formula	space group	case	measured	method	mean atomic volume [Å^3/atom]
Zr6AuGa	Pm-3	-	-	BLYP	21.8
CoB	Pnma, No. 62	biaxially strained by -1.6% in the (001) plane	unstrained CoB (Pnma): volume = 7.86 Å³/atom (diffraction)	rev-vdW-DF2	7.5
Cu8Ir	I4/mmm, No. 139	-	-	PET-OMat-S (machine-learned potential)	12.2
IrNb	P4/mmm, No. 123	-0.5% [100] uniaxial strain	unstrained IrNb (P4/mmm): volume = 15.68 Å³/atom (diffraction)	GGA-PBEsol	15.5
Sn3NO4F3	R3, No. 146	pressurized to 5 GPa	-	HSE	15.0
Zn2Ru4HfGe	P4/mmm, No. 123	-	-	rSCAN	14.2
Al4ZrY	F-43m, No. 216	-	-	AM05	18.5
Sc2Te3	R-3c	-	Sc2Te3 (Fddd): volume = 29.41 Å³/atom (298 K, diffraction)	OFR2	29.6
Ni2YBaSi2	P4mm, No. 99	-	-	rev-vdW-DF2	20.6
InCuZnZr	F-43m, No. 216	-	-	r²SCAN	17.1
InPtV6	Pm-3, No. 200	-	-	r2SCAN+D3(BJ)	14.1
CuAgLa2	Fm-3m, No. 225	-	-	GGA-PBEsol	24.9